Simulation summary

M11 predicts that AcKPb2Se4 (I4/mmm) has a computed band gap of 5.92 eV.
vdW-DF3-opt2 gives CaY2SnN (P4/mmm) a computed band gap of 0.00 eV.
HSE predicts that AlMgPdPt (F-43m) has a computed band gap of 0.00 eV.
HSE predicts that BaO3Pd (C2/m) has a computed band gap of 3.21 eV.
GLLB-SC gives ordered Cd0.25Mg0.75S0.5Te0.5 (Pm) ((001) biaxial strain, ε = -1.5%) a computed band gap of 2.06 eV.
r2SCAN-L gives RuPt2 (P-3m1) a computed band gap of 0.00 eV.
HSE predicts that ordered In0.75Al0.25P0.5As0.5 (Pmm2) has a computed band gap of 1.27 eV.
SG4 predicts that ordered Hf1.5Zr0.5Ge0.5Si0.5 (C2) has a computed band gap of 0.00 eV.
AM05 gives PtPdCu6 (P4/mmm) a computed band gap of 0.00 eV.
r²SCAN gives C3Sc4 (I-43d) a computed band gap of 0.58 eV.
HSE predicts that BaS4SrTi (P2_1/m) has a computed band gap of 3.20 eV.
HISS predicts that Ni4SnY (Cmmm) has a computed band gap of 0.00 eV.
GGA-PBEsol gives AgAlScSn (Pmmm) a computed band gap of 0.00 eV.
HSE gives Sn4P7N (R3) a computed band gap of 0.00 eV.
r²SCAN gives CoFeNi2 (P4/mmm) ((001) biaxial strain, ε = +2%) a computed band gap of 0.00 eV.
BLYP predicts that ordered In0.5Ga0.5P0.5Sb0.25As0.25 (P2) has a computed band gap of 0.00 eV.
optB88-vdW predicts that ordered Mo0.5W2.5RuCN (C2) has a computed band gap of 0.00 eV.
SCAN+rVV10 predicts that Na2RbSe4Ta (I-42m) (under 8 GPa) has a computed band gap of 2.10 eV.
HSE gives ordered In0.8Ga0.2N (C2/m) (keeping the Sc4GaN5 lattice) a computed band gap of 1.99 eV. Experiment gives In0.8Ga0.2N (alloy, P63mc) a band gap of 0.98 eV (film, 10 K, photoluminescence).
HSE03 gives C2InSiV4 (P-6m2) (keeping the V4InGaC2 lattice) a computed band gap of 0.00 eV.
WC gives Al2Nb2Ti (P4/mbm) a computed band gap of 0.00 eV.
r²SCAN predicts that NiTi2 (I4/mmm) (+2.4% biaxial (001) strain at constant perpendicular cell length) has a computed band gap of 0.00 eV.
r²SCAN predicts that CuSnSb (Pmn21) has a computed band gap of 0.00 eV.
evGW@r2SCAN gives Rb2YScSe4 (P2/m) (-1.2% uniaxial strain along [001]) a computed band gap of 3.84 eV.